crystal & space group & method & V/N [Å3/atom] & observed \\
\hline
2H-SiC & P63mc & DFT (PBEsol) & 10.3 & volume = 10.34 Å³/atom (diffraction) \\
CNRuW & P-6m2 & PET-OMat-S (machine-learned potential) & 10.3 & - \\
MoN$_{5}$Ta$_{2}$W$_{2}$ & P3m1 & DFT (PBEsol) & 10.3 & - \\
AlCuIn & F-43m & SevenNet-0 (machine-learned potential) & 18.9 & - \\